Simulation summary

Crystal  Symmetry  Case  experiment  Method  Volume per atom [Å³/atom]
antimony phosphate (SbPO4)  P21/m  -  -  vdW-DF-cx  13.5
Sr5Bi2O2  P4/mmm  -  -  r2SCAN+rVV10  28.5
ZnOsSc2  Fm-3m  -  -  r2SCAN+rVV10  17.0
CuAl2-type Ta2Ni  I4/mcm  -  volume = 15.55 Å³/atom (diffraction)  DFT-r2SCAN  15.4
Rb3SrNb4(PO4)8  C2/m  -  -  DFT-HSE06  15.9
niobium diselenide (NbSe2)  P63/mmc  -  volume = 21.44 Å³/atom (diffraction)  vdW-DF3-opt2  21.3
AlHfRh2  Fm-3m  -  -  DFT-r2SCAN  15.3
Zr2Mn3Ni  P63/mmc  -  -  DFT-r2SCAN  16.1
Ge3TeS2  P3m1  -  -  rev-vdW-DF2  22.7
CdBaS2  Pnma  -  volume = 26.38 Å³/atom (diffraction)  r2SCAN+rVV10  26.3
Hf4ZnN3  P63/mmc  -  -  DFT-r2SCAN  13.5
AlHg2CuTe4  Pmn21  -  -  HSE06+D3  29.6
InAlO2  R-3m  -  -  DFT-r2SCAN  11.7
Ti16C5N3  Cm  -  -  DFT-r2SCAN  12.9
Zr30CN36  Cm  spin-paired calculation  -  DFT-r2SCAN  12.8
AlGeTe  R-3m  -  -  DFT-r2SCAN  29.1
Mg2SeS  P-4m2  -  -  DFT-r2SCAN  24.3
Y36NbW5O72  P-1  -  -  DFT-r2SCAN  13.5
InCsTe  Cmcm  -  -  r2SCAN+rVV10  41.5
cesium hexafluorouranate(V) (CsUF6)  R-3  -  volume = 19.58 Å³/atom (diffraction)  r2SCAN+rVV10  18.2
RuCr8  I4/mmm  -  -  DFT-PBEsol  11.5
Sr3Sb2Te2S4  R-3m  -  -  DFT-r2SCAN  29.4
In3AsSe3  R3m  -  -  r2SCANh  29.0
Sb4P3O16S  Cm  -  -  vdW-DF-cx  14.4
BaHCl3  P21/c  -  -  r2SCAN+rVV10  25.4
Mn2Pd7Au3  Fmmm  -  -  DFT-r2SCAN  15.6
Al16C8SeS7  I-4  -  -  r2SCANh  15.3
Ta32Sr7RaO88  P312  -  -  DFT-r2SCAN  13.2
Bi2OSe2  R-3m  -  -  HSE06+D3  22.8
WP2  Cmc21  -  volume = 14.64 Å³/atom (diffraction)  DFT-r2SCAN  14.8
NiZrAs  Pnma  -  -  DFT-r2SCAN  15.3
WLaBO6  P21  -  -  DFT-r2SCAN  12.8